DFT results

| Compound | Space group | Case | Method | Remark | Result | lab value |
|---|---|---|---|---|---|---|
| VAu4 | I4/m | spins up-up-down | DFT (LDA) | - | electronic DOS in a window of about ±0.4 eV centered on the Fermi energy 0.791 states/eV per atom; spin polarization near the Fermi level 24.27 %; maximum atom-resolved spin moment 1.744 Bohr magnetons; total energy difference ΔE relative to the FM-initialised state -11.85 meV per V atom | VAu4 (I4/m): ordered moment 1 μB (for V, pulsed-field magnetization) |
| Sr2PdGa3 | Fmmm | - | DFT-PBEsol | - | V/N 24 Å³/atom | - |
| trigonal Ti3CrC2N2 | P3m1 | - | MACE-MPA-0 (machine-learned potential) | - | bulk modulus K 263 GPa | - |
| tetragonal Sn2Al4IrCe | P4/mmm | - | DFT-PBEsol | doubtful: the average over energy may be far from the value at the Fermi level itself, and can even change the other way | electronic DOS in a window of about ±0.2 eV centered on the Fermi energy 1.313 states/eV per atom | - |
| monoclinic Sn2MoS4Se2 | C2/m | (001) in-plane biaxial strain of -1% | r²SCAN+rVV10 | - | V/N 23 Å³/atom | - |
| orthorhombic Al2AsSb | Aem2 | - | PBE0 | - | calculated lowest direct bandgap 2.363 eV | - |
| trigonal W3TiS7Te | P3m1 | - | r²SCAN+D3(BJ) | - | calculated bandgap energy 0.0 eV | - |
| rhombohedral GaMg2N | R-3m | - | DFT-r2SCAN | - | elastic Debye temperature θD 427.6 K | - |
| rhombohedral MnV3Zn2O8 | R-3m | (0001) in-plane biaxial strain of +1.5% | MACE-MPA-0 (machine-learned potential) | - | elastic strain energy 4.053 meV/atom; mean in-plane stress (negative in compression) 3.803 GPa | - |
| oxammite (C2H10N2O5) | - | (100) in-plane biaxial strain of +2.4% | SevenNet-0+D3(BJ) (machine-learned potential) | - | V/N 8 Å³/atom | unstrained C2H10N2O5 (P21212): volume 8.26 Å³/atom (diffraction) |
| rhombohedral ULi6O6 | R-3m | uniaxial strain ε = +2% along [1-100] | DFT-HSE06 | - | calculated bandgap energy 4.0 eV | - |
| cubic PdRuSc2 | Fm-3m | - | DFT-HSE06 | - | V/N 17 Å³/atom | - |
| rhombohedral Zn2Be2STe3 | R3m | shear strain of +2.25% between the [11-20] and [0001] directions | r²SCAN+D3(BJ) | - | elastic strain energy 1.107 meV/atom; shearing stress (τ) 0.690 GPa | - |
| trigonal Sn3S4Te2 | P3m1 | - | DFT (LDA) | - | electronic DOS in a window of about ±0.2 eV centered on the Fermi energy 0.290 states/eV per atom | - |
| monoclinic ZnN6 | C2 | (001) in-plane biaxial strain of -2% | DFT-HSE06 | - | calculated bandgap energy 5.0 eV | - |
| trigonal In2Ti6N | P-3m1 | pressurized to 3 GPa | DFT-PBEsol | - | V/N 15 Å³/atom | - |
| monoclinic Sn5S2Se2Te | C2/m | using the Ge5S2Se2Te cell parameters | DFT-PBEsol | - | electronic DOS in a window of about ±0.2 eV centered on the Fermi energy 0.151 states/eV per atom | - |
| tetragonal CdAs2 | I4122 | (100) in-plane biaxial strain of -1.6% | DFT-HSE06 | - | calculated lowest direct bandgap 1.581 eV; elastic strain energy 2.683 meV/atom; mean in-plane stress (negative in compression) -0.955 GPa | - |
| tetragonal MnTiSe8 | P422 | - | DFT (LDA) | doubtful: it includes the strain energy of another functional's geometry | formation energy -0.4 eV atom⁻¹ | - |
| tetragonal Co3Fe | P4/mmm | - | DFT-r2SCAN | - | formation energy -0.1 eV atom⁻¹ | - |
| orthorhombic NbTa2ZrHfC5 | Imm2 | +3% biaxial strain parallel to (001), zero out-of-plane strain | DFT (LDA) | - | electronic DOS in a window of about ±0.2 eV centered on the Fermi energy 0.332 states/eV per atom | - |
| tetragonal InAsS4 | I-4 | - | DFT-HSE06 | - | calculated lowest direct bandgap 3.452 eV; hole effective mass mh* harmonically averaged over directions 1.007 m_0; G_Hill 10.33 GPa; isotropic Young's modulus in the Voigt–Reuss–Hill (VRH) scheme 25.62 GPa; second-order elastic constant C11 28.80 GPa; second-order elastic constant C12 2.44 GPa | - |
| IrBiTe | Pmn21 | - | WC | - | electronic DOS in a window of about ±0.2 eV centered on the Fermi energy 0.186 states/eV per atom | - |
| Sr2TiRuO6 | P4/mmm | P4/mmm order with 67% unlike pairs | PET-OMat-S (machine-learned potential) | - | energy difference ΔE with respect to the Fm-3m ordered configuration 11.62 meV/atom | - |